Ba2Ge (Pnma): theory against experiment

Volume: calculated: PBE 39.87 Å³/atom; SevenNet-l3i5+D3(BJ) (machine-learned potential) 38.76 Å³/atom; r2SCAN 39.04 Å³/atom; r2SCAN+rVV10 38.06 Å³/atom; PET-MAD-S 1.6 (machine-learned potential) 38.86 Å³/atom; HSE06 39.33 Å³/atom; PET-OMAD-S (machine-learned potential) 36.78 Å³/atom | lab: 38.42 Å³/atom (diffraction)